strontium iron niobate (Sr2FeNbO6) (space group No. 123) | DFT-PBEsol | volume 12.2 Å³ per atom
BaSrZrSnO6 (space group F-43m), -0.8% biaxial strain in the (001) plane | rigid-ion Morse (force field) | volume 14.0 Å³ per atom
rock-salt TiC (space group Fm-3m), at 5 GPa | PET-MAD-S 1.6 (machine-learned potential) | volume 10.1 Å³ per atom [observed: TiC (Fm-3m) at ambient pressure: volume = 10.13 Å³/atom (diffraction)]
SnOS (space group P4/nmm) | DFT (LDA) | volume 15.3 Å³ per atom